DFT results

Ti2C [I41/amd, #141], point defect O(C), site fraction 1/8; DFT (PBEsol); substitution energy: -3.52 eV
MoWC [R3m, #160]; DFT (PBE); lattice constant a: 2.982 Å; lattice constant c: 14.59 Å; density: 12.94 g/cm³; mean distance to the nearest neighbour: 2.124 Å; shortest distance between two atoms: 2.122 Å
NbS2 [P63mc, #186], 2D slab, 3-layer-thick film; DFT (LDA); work function: 5.57 eV
ordered W0.5Mo0.5STe [Cm, #8], 2D slab, 2-layer-thick film; DFT (LDA); hole mass (harmonic mean over directions): 3.159 m_e
Au5Sb [R32], neutral N interstitial, 24-atom cell; DFT (PBEsol); density of states within about 0.4 eV of the Fermi level: 0.320 states/eV per atom
3R-MoS2 [R3m], sheet, 3 layers; PBE+rVV10L; cleavage energy: 0.33 J/m²
rock-salt PbTe [Fm-3m], I substituting for Te, 1 in 16; DFT (PBE); computed widest gap near the Fermi level: 0.684 eV; computed gap between filled and empty levels: 0.000 eV [observed: undoped PbTe (Fm-3m): band gap 0.3 eV (approximate)]
Ti2HfN3 [P-3m1, #164]; DFT (PBEsol); lattice constant a: 3.060 Å; lattice constant c: 7.425 Å; density: 8.723 g/cm³; mean distance to the nearest neighbour: 2.143 Å; shortest distance between two atoms: 2.119 Å
PtHfS4 [P2/m, #10]; r2SCAN+D3(BJ) (remark: doubtful: the cell's symmetry or starting geometry may have kept it from a lower structure); mean distance to the nearest neighbour: 2.437 Å
half-Heusler LuNiSb [F-43m]; DFT (PBEsol); energy of formation: -0.90 eV per atom
ordered Sc0.6In0.2Ga0.2N [Cm, #8]; DFT (PBEsol) (remark: doubtful: it includes the strain energy of another functional's geometry); energy of formation: -1.22 eV per atom
Ge5Si9 [R3m], Bi substituting for Ge (site 3 of 5), 20% Bi; AM05 (remark: doubtful); net spin moment of the cell: 0.266 μB; largest spin moment on one atom: 0.104 μB
ordered Zr0.5Ti0.5Si2 [C2/m, #12], (001) face, thickness t = 21.7 Å; DFT (PBEsol); density of states within about 0.2 eV of the Fermi level: 0.222 states/eV per atom
SrZrAl2Ge2 [Imm2], (010) surface, 8.5 Å film; DFT (PBE); mean distance to the nearest neighbour: 2.647 Å; distance between the film's outermost nuclei: 7.075 Å; shortest distance between two atoms: 2.410 Å
AlGaInSb3 [P3m1, #156], (11-20) face, thickness t = 9.0 Å; DFT (PBE); surface energy: 0.41 J/m²
ordered In0.5Ga0.5AlSe3 [P1, #1], neutral point defect V(Se) (site 5 of 6), pure-element reservoirs, 30-atom supercell; PBE+D3(BJ) (remark: doubtful: it includes the strain energy of another functional's geometry); defect formation energy: 3.66 eV
AlH3 [Fd-3m, #227]; DFT (r2SCAN); volume: 11.3 Å³ per atom [observed: AlH3 (Pnnm): volume 9.52 Å³/atom (293 K, diffraction)]
Cd5S2Se2Te [Imm2]; Stillinger-Weber (force field); bulk modulus: 54 GPa
zinc-blende Si0.5Ge0.5; DFT (PBE); energy of formation: 0.04 eV per atom
Sb2S3 [R-3m, #166], point defect Se(S) (3-fold site), site fraction 1/21; DFT (LDA) (remark: doubtful: it includes the strain energy of another functional's geometry); substitution energy: 0.07 eV
Tl3AsSeS2 [Cm, #8]; PET-OMAD-S (machine-learned potential); shear modulus (Hill average): 9.65 GPa; Young's modulus (Hill average): 25.65 GPa; highest zone-centre vibration of the computed cell: 342.2 cm⁻¹; Poisson's ratio (Hill average): 0.329; longitudinal speed of sound in a polycrystal: 2.253 km/s; transverse speed of sound in a polycrystal: 1.138 km/s
SnInO3Br [Pmmm, #47]; DFT (PBEsol); density of states within about 0.4 eV of the Fermi level: 0.105 states/eV per atom
AlIn2As3 [I-4m2, #119], (100) face, thickness t = 6.3 Å; HSE06@PBE; ionization potential: 5.36 eV
Pd2LiSb [Fm-3m, #225], neutral point defect Li(Pd), periodic cell with 32 atoms; DFT (PBE); mean outward shift of the defect site's first shell of neighbours: 0.030 Å; largest shift of a host atom: 0.033 Å
ordered Hf0.5Zr0.5GeO4 [I-4m2, #119]; MS2; hole mass (harmonic mean over directions): 2.414 m_e
InVO4 [Cmcm]; MS2 (remark: doubtful: it includes the strain energy of another functional's geometry); energy of formation: -2.05 eV per atom
FeSi-type CoSi, (001) face, thickness t = 8.8 Å; rSCAN; work function: 4.58 eV [observed: CoSi (P213): work function 4.87 eV (polycrystal)]
ordered GaSb0.25As0.75 [P-43m, #215]; PET-OMat-S (machine-learned potential); volume: 25.3 Å³ per atom
ZrTa2C3 [P-3m1], neutral Ta-on-Zr antisite, 24-atom cell, from the pure elements; r2SCAN+rVV10 (remark: doubtful: it includes the strain energy of another functional's geometry); defect formation energy: 0.88 eV
AuInS3 [Cc, #9]; PET-MAD-S 1.6 (machine-learned potential); energy of formation: -0.37 eV per atom
Ta2O5 [Cmmm], (110) surface, 11.0 Å film; DFT (LDA); surface energy: 0.85 J/m²
BiAuNi2 [Fm-3m, #225]; WC; density of states within about 0.2 eV of the Fermi level: 0.538 states/eV per atom; mean Fermi velocity: 5.309 10⁵ m/s